Calculated properties

r2SCAN+D3(BJ) gives Sc2SnS4 (R-3m, no. 166) a mean atomic volume of 24 Å3/atom.
GFN1-xTB (tight binding) gives B4P2AsSb (Pmm2, no. 25) a mean atomic volume of 13 Å3/atom.
EAM (force field) predicts that Pd4Ag (R-3m, no. 166) has a mean atomic volume of 15 Å3/atom.
PET-MAD-S 1.6 (machine-learned potential) gives HfSnO4 (P2_1/m, no. 11) a mean atomic volume of 20 Å3/atom.
PBEsol gives MoGaN2 (P3m1, no. 156) a mean atomic volume of 11 Å3/atom.
MACE-MPA-0 (machine-learned potential) predicts that YRh (P21/m) has a mean atomic volume of 22 Å3/atom. When YRh (Pm-3m) is measured, the volume is 19.77 Å³/atom (diffraction).
GFN1-xTB (tight binding) gives Al6PAs4Sb (Pmm2, no. 25) a mean atomic volume of 22 Å3/atom.
PBEsol predicts that Ag2TiS3 (Cmc2_1, no. 36) has a mean atomic volume of 21 Å3/atom.
OFR2 gives Zn2SSe (P3m1, no. 156) (ε_biax = +0.5% in the (0001) plane) a mean atomic volume of 21 Å3/atom.
PBEsol gives Tl2SBr6 (Fm-3m) a mean atomic volume of 28 Å3/atom.
PBEsol predicts that TiRu2NiAl2 (Cmmm, no. 65) has a mean atomic volume of 13 Å3/atom.
LDA predicts that CsRbGeF4Br2 (I-4m2, no. 119) has a mean atomic volume of 24 Å3/atom.
PBEsol predicts that TaRu3Ge2 (P4/mmm) (+0.8% uniaxial strain along [001]) has a mean atomic volume of 14 Å3/atom.
PET-MAD-S 1.6 (machine-learned potential) gives Pb3Ge2Se2Te3 (Imm2, no. 44) a mean atomic volume of 31 Å3/atom.
PBEsol gives RbNaCdS2 (I-4m2, no. 119) a mean atomic volume of 26 Å3/atom.
LDA gives KAgHfF6 (P312, no. 149) a mean atomic volume of 16 Å3/atom.
r2SCAN predicts that calcium metavanadate (C2/m, no. 12) has a mean atomic volume of 14 Å3/atom.
r2SCAN+rVV10 gives CdZn4S2Te3 (Cm) a mean atomic volume of 25 Å3/atom.
PBEsol gives rhombohedral gallium fluoride a mean atomic volume of 12 Å3/atom. Experiment gives GaF3 (R-3c) a volume of 11.77 Å³/atom (293 K, diffraction).
r2SCAN gives Ta3Nb2Rh (P4/mmm, no. 123) a mean atomic volume of 17 Å3/atom.
r2SCAN+D3(BJ) gives WSeTe (Pm) a mean atomic volume of 23 Å3/atom.
PET-OMat-S (machine-learned potential) predicts that Zn5S3SeTe (R3m, no. 160) (ε_biax = -1.5% in the (10-10) plane) has a mean atomic volume of 22 Å3/atom.
r2SCAN gives Ba2SrWO6 (Fm-3m, no. 225) a mean atomic volume of 16 Å3/atom.
r2SCAN+SOC predicts that Ti2Ta2N3 (I4/mmm) has a mean atomic volume of 11 Å3/atom.
BEEF-vdW gives ZrIr2Ni (P4/mmm, no. 123) a mean atomic volume of 15 Å3/atom.
PET-OMAD-S (machine-learned potential) predicts that MgCd3O4 (P-4m2, no. 115) has a mean atomic volume of 15 Å3/atom.
SevenNet-0 (machine-learned potential) gives ZnMn3Te4 (R3m, no. 160) (remark: not the ground state) a mean atomic volume of 32 Å3/atom.
mBEEF gives NaCu2VSe4 (P-42m, no. 111) a mean atomic volume of 28 Å3/atom.
r2SCAN gives Sr2PBr (I4_1/amd, no. 141) a mean atomic volume of 32 Å3/atom.
SOGGA11 predicts that ZnCdTe2 (Pmn2_1, no. 31) has a mean atomic volume of 36 Å3/atom.
OFR2 gives LaIrGa3 (Fmm2, no. 42) a mean atomic volume of 19 Å3/atom.
PET-MAD-S 1.6 (machine-learned potential) gives BaP3 (P2_1/c, no. 14) a mean atomic volume of 25 Å3/atom.